RbFeO2 (Pbca): theory against experiment

### Volume
| source | value | notes |
|---|---|---|
| r2SCAN+U | 16.84 Å³/atom | calculated |
| expt. | 16.86 Å³/atom | 298 K, diffraction |